orthorhombic Ba2GaPS5 (space group Pnma) (treated as non-magnetic) was studied in r2SCAN+rVV10, where its density ρ equals 3.79 g/cc and its atomization energy per atom equals 4.41 eV/atom. Within r2SCAN, cubic Er4AgAl12 (space group Im-3m) (remark: 4f moments left out) is found to have a net magnetic moment μ of 0.0 μB per atom. Within r2SCAN+U, scheelite-type SrMoO4 is found to have a B_0 of 73 GPa. When it is measured, the bulk modulus is 73 GPa. Within r2SCAN+rVV10, orthorhombic BaLaAgS3 (space group Pnma) is found to have a net magnetic moment μ of 0.0 μB per atom. Within r2SCAN, Co3GaSn5 (space group C2/m) is found to have a B_0 of 90 GPa. an orthorhombic CoGaSn(001) slab (space group Pnma) was studied in r2SCAN, where its γ_surf equals 1.1 J/m². CdZn2O3 (space group Cc) was studied in HSE06, where its computed bandgap energy equals 1.7 eV. Cs4InI5 (space group I4) was studied in HSE06, where its computed bandgap energy equals 3.7 eV. Within r2SCAN+rVV10, monoclinic Mg6Se5S (space group C2/m) is found to have a computed bandgap energy of 2.6 eV. BaPo (space group Fm-3m) was studied in r2SCAN+rVV10, where its net magnetic moment μ equals 0.0 μB per atom. Within r2SCAN+rVV10, Y2PtSn (space group P4/mmm) is found to have a net magnetic moment μ of 0.0 μB per atom. Within r2SCAN, monoclinic Sr2FeN2 (space group C2/m) is found to have a maximum local magnetic moment of 2.59 μB, a net magnetization of 0.00 T and a magnetic energy difference ΔE = E_other − E_FM (lowest-energy other order) of -343.2 meV per magnetic atom. Within r2SCAN+rVV10, a monoclinic Cu2Al2Te3Se(001) slab (space group C2) is found to have a γ_surf of 0.6 J/m². Within rev-vdW-DF2, monoclinic Sb2AsS2 (space group C2/m) is found to have an E_form of -0.2 eV/atom. Within r2SCAN+U, rhombohedral Ba2MnTiO6 (space group R-3m) is found to have a volume of 13 Å³/atom. The (11-22) surface of MoP (space group P-6m2) was studied in r2SCAN, where its γ_surf equals 2.2 J/m². Within diffusion Monte Carlo on cohesion (with LDA's fixed nodes, against r2SCAN), Cs3Sb2I9 (space group P63/mmc) is found to have a DMC correction to E_coh of 0.02 eV/atom. a monoclinic V8MoTc2(112) slab (space group C2/m) was studied in r2SCAN, where its work function equals 4.8 eV. Within GW (G₀W₀@r2SCAN), orthorhombic Ba2NbO3N (space group Pnma) (start: r²SCAN) is found to have a computed bandgap energy of 4.7 eV. Within G₀W₀@r2SCAN, with r2SCAN's spin-orbit correction, irarsite (IrAsS) (space group P213) (light: lamp, lifetime: 1, gap: G0W0, bands: semilocal) is found to have a computed band-gap energy (E_g) in the PV cell of 2.19 eV. orthorhombic Cu3PS4 (space group Pmn21) was studied in HSE06, where its computed bandgap energy equals 2.3 eV. Within r2SCAN, Pt8In (space group I4/mmm) is found to have a net magnetic moment μ of 0.0 μB per atom. BaV4O9 (space group P4/n) was studied in r2SCAN+U, where its volume equals 15 Å³/atom. As measured, BaV4O9 (P2/c) has a volume of 11.75 Å³/atom (293 K, diffraction). Within r2SCAN, tetragonal Sc4SiS3 (space group I4/mmm) is found to have a density ρ of 3.42 g/cc, a signed distance to the hull of all other phases (positive above) of -5 meV/atom and an electronic DOS g(E_F) of 0.37 per eV per atom.